According to r2SCAN meta-GGA, rhombohedral Sr4N2HBr (#166) has an average volume per atom of 22.2 Å^3/atom.
According to HSE06 hybrid DFT, HfO2 (P42/nmc) (+1.5% shear strain between [001] and [110]) has a calculated min. direct gap of 6.457 eV, an E(ε) − E(0) of 0.177 meV per atom and a shearing stress of 0.346 GPa. When unstrained HfO2 (monoclinic, P21/c) is measured, the smallest direct gap is 5.61 eV (powder, 300 K, diffuse reflectance).